Simulation summary

| compound | space group | system | theory | remark | result | measured |
|---|---|---|---|---|---|---|
| CrB-type scandium monosilicide | - | - | PET-MAD (a learned potential that was trained on r2SCAN), at its own relaxed structure and not DFT's | - | ΔE_f -0.9 eV atom⁻¹ | - |
| monoclinic violet tungsten oxide | - | - | PBE0 | - | ΔE_f -2.1 eV atom⁻¹ | formation enthalpy -13800 kJ/mol (monoclinic) |
| tetragonal BaMn2Sb2 | I4/mmm | - | revPBE | - | Mn spin moment 3.83 Bohr magnetons | ordered moment 3.83 μB (tetragonal ThCr2Si2-type, single crystal, for Mn, 6 K, single-crystal neutron diffraction) |
| trigonal iron(II) bromide (FeBr2) | P-3m1 | - | PBE0 | - | unit-cell edge length a 3.794 Å; unit cell dimension c 7.073 Å | a = 3.74, c = 6.171 Å (hexagonal) |
| delta-Er2S3 | P21/m | - | rVV10 | - | ΔE_f -2.2 eV atom⁻¹ | - |
| ScSI | Pmmn | - | AM05 | it relaxed far from the starting structure | unit-cell edge length a 3.874 Å; b 5.056 Å; unit cell dimension c 13.716 Å | - |
| monoclinic Na6Si3OS8 | P21/c | - | HSE06 | - | calculated lowest direct bandgap 4.63 eV | - |
| Ca2AlNbO6 | P21/c | - | HSE06 | - | ε_s 24 | static permittivity 27 (ceramic, at 7.02 GHz) |
| γ-CsPbI3 | Pnma | on the r2SCAN+rVV10 structure | r2SCAN+rVV10 with independent particles and HSE06's gap, where absorption reaches 1 per μm | - | calculated E_g^opt 2.40 eV | - |
| cubic yttrium hexaboride (YB6) | Pm-3m | - | SCAN | - | bulk modulus K 182 GPa | bulk modulus 165.9 GPa (cubic CaB6-type, 300 K, synchrotron X-ray diffraction in diamond anvil cell) |
| tetragonal zinc tantalate (ZnTa2O6) | P42/mnm | - | revPBE+D3 | - | unit-cell edge length a 4.766 Å; unit cell dimension c 9.222 Å | - |
| cubic perovskite cesium lead chloride | - | - | r2SCAN+D4 | - | single-crystal elastic constant C33 59.4 GPa; single-crystal elastic constant C44 5.4 GPa; single-crystal elastic constant C66 5.4 GPa | C44 5.04 GPa (by ultrasound) |
| cubic Ba2YbTaO6 | Fm-3m | - | HSE06 | - | high-frequency dielectric constant ε_∞ 4.11 | - |
| A15 V3Ge | Pm-3n | - | rVV10 | - | orientation-averaged shear modulus G 51.2 GPa; polycrystalline Young's modulus E 141 GPa; isotropic Poisson's ratio 0.372; single-crystal elastic constant C11 258 GPa; single-crystal elastic constant C12 147 GPa; single-crystal elastic constant C13 147 GPa | C11 286.6 GPa (A15, single crystal, 77 K), C12 104.2 GPa (single crystal, 300 K, ultrasonic pulse technique) |
| NaCl-type lithium hydride | - | - | vdW-DF3-opt2 | - | single-crystal elastic constant C33 83.1 GPa; single-crystal elastic constant C44 50.4 GPa; single-crystal elastic constant C66 50.4 GPa | C44 42.4 GPa (single crystal, ultrasonic sound velocity) |
| spinel CdIn2O4 | Fd-3m | - | HSE06+D3 | - | calculated energy gap 2.6 eV | - |
| ZnSc2S4 | Fd-3m | - | revPBE+D3 | - | ΔE_f -1.7 eV atom⁻¹ | - |
| columbite-type nickel niobate | - | - | r²SCAN | - | ΔE_f -2.6 eV atom⁻¹ | - |
| cubic rubidium calcium fluoride (RbCaF3) | Pm-3m | - | PBE | - | bulk modulus K 47 GPa | bulk modulus 50 GPa (295 K, high-pressure neutron powder diffraction) |
| cubic Pd2ZrGa | Fm-3m | - | revTPSS | - | ΔE_f -0.8 eV atom⁻¹ | - |
| orthorhombic calcium gallate (CaGa2O4) | Pna21 | - | HSE06+D3 | - | calculated lowest direct bandgap 4.96 eV | - |
| fluorite-type LuH2 | Fm-3m | - | optB86b-vdW | - | atomic volume 10 Å³ per atom | volume 10.62 Å³/atom (diffraction) |
| monoclinic CsBa2SnS4Cl | P21/c | - | HSEsol | - | calculated lowest direct bandgap 3.77 eV | - |
| rhombohedral boron carbide | - | - | RPBE | - | orientation-averaged shear modulus G 174 GPa; polycrystalline Young's modulus E 413 GPa; isotropic Poisson's ratio 0.184; single-crystal elastic constant C11 485 GPa; single-crystal elastic constant C12 106 GPa; single-crystal elastic constant C13 68.1 GPa | shear modulus 190 GPa (300 K), Young's modulus 441 GPa (298 K), Poisson's ratio 0.17 (ceramic, hot pressed) |